Simulation summary

| compound | space group | case | expt. | theory | remark | result |
|---|---|---|---|---|---|---|
| KHgC2N2I | Cmcm | - | - | HSE06 | - | calculated largest gap near EF 3.601 eV; calculated HOMO-LUMO energy gap ΔEHL 3.601 eV |
| Cu3SiTe4 | I-42m | neutral Si vacancy, 32-atom cell, from the pure elements | - | HSE06 | doubtful: it includes the strain energy of another functional's geometry | formation energy 2.80 eV |
| Nb2WMo8 | C2/m | - | - | MACE-MPA-0 (machine-learned potential) | - | average volume per atom 16.2 Å^3/atom |
| BaCaZnP2 | Cmc21 | (100) surface, 6.3 Å film | - | optPBE-vdW | doubtful: it includes the strain energy of another functional's geometry | surface energy 0.97 J/m² |
| TaIr2Ga | I4/mmm | (1 0 0)-oriented surface, 4.0 Å thick layer | - | PBEsol | - | surface energy 2.69 J/m² |
| hexagonal LiO | P63/mmc | Sc substituting for Li (site 1 of 2), 1 in 16 | undoped LiO (P63/mmc): optical gap 3.0 eV (powder, 295 K, UV/Vis diffuse reflectance) | TASK | doubtful | calculated largest gap near EF 1.769 eV |
| V2CuGa | P21/m | - | - | r2SCAN | - | unit-cell parameter a 3.983 Å; lattice parameter b 3.161 Å; cell length c 8.370 Å; ρ 7.417 g/cm3; average nearest-neighbor distance ⟨dNN⟩ 2.541 Å; β (conventional cell) 92.42 deg |
| Nb6PtAl | Pm-3 | Ge substituting for Al, 1 in 4 | - | MACE-MPA-0 (machine-learned potential) | - | ΔE_sub -0.10 eV |
| Fe5Co3Pt2 | P4/mmm | - | - | SevenNet-l3i5 (machine-learned potential) | without LO-TO splitting | highest optical phonon frequency at Γ 273 1/cm |
| SrBiSe2F | - | ultrathin sheet | - | optPBE-vdW | - | ionization potential 5.44 eV |
| Ta2Sn | I4/mmm | Ti_Ta, substitution level 1/18 | - | EV93 | - | near-Fermi-level density of states (DOS, window half-width ≈ 0.4 eV) 0.515 states/eV per atom |
| LiAuC2 | P-6m2 | Cd_Au, substitution level 1/12 | - | r2SCAN-L | doubtful: it includes the strain energy of another functional's geometry | ΔE_sub 0.62 eV |
| Na4MgSi2Se6 | C2 | Mg_Na× (site 3 of 4), 26 atoms/cell | - | r2SCAN | - | net magnetic moment of the simulation cell (spin only) 1 μB; largest local spin magnetic moment μ_spin 0.202 μB |
| ordered W0.5Mo0.5SSe | P2/m | - | - | PET-MAD-S 1.6+D3(BJ) (machine-learned potential) | - | lowest Γ-point phonon frequency excluding acoustic modes (imaginary reported as negative) 18.95 1/cm |
| YTlGeBr6 | P312 | (11-20) surface, 10.8 Å film | - | LDA | - | EA 3.61 eV |
| V2MoB6 | P6/mmm | W substituting for V, 1 in 6 | - | PBEsol | - | unit-cell parameter a 5.234 Å; cell length c 3.081 Å; mean dopant-site bond length (CN = 12) 2.351 Å; change in cell volume per atom 1.414 % |
| ScPd5Si | P4/mmm | neutral Pd vacancy (12-fold site), 28-atom cell, from the pure elements | - | HSE06 | doubtful: it includes the strain energy of another functional's geometry | formation energy 2.29 eV |
| SrCuInSe3 | P21/m | (0 1 0)-oriented surface, 8.1 Å thick layer | - | MACE-MPA-0 (machine-learned potential) | - | surface energy 0.35 J/m² |
| Ti2Ru3Ga | P-3m1 | Ge_Ga, substitution level 1/6 | - | r2SCAN+SOC | - | near-Fermi-level density of states (DOS, window half-width ≈ 0.4 eV) 0.489 states/eV per atom |
| YRh2Sn | P63/mmc | Sb_Sn, substitution level 1/8 | - | BEEF-vdW | doubtful: it includes the strain energy of another functional's geometry | ΔE_sub -0.23 eV |
| TiNbGe | I4/mmm | - | - | PBEsol | - | calculated band gap 0.00 eV |
| Hf3SnSe6Te2 | - | As_Te (next to 3 Hf) in a sheet, substitution level 1/6 | - | r2SCAN | - | ΔE_sub 1.23 eV |
| Ra2MnF6 | P-3m1 | - | - | r2SCAN | - | largest local spin magnetic moment μ_spin 4.591 μB |
| CrIr2Rh | I-4m2 | - | - | r2SCAN | - | near-Fermi-level density of states (DOS, window half-width ≈ 0.4 eV) 0.913 states/eV per atom; spin polarization around the Fermi energy 16.84 %; largest local spin magnetic moment μ_spin 2.311 μB |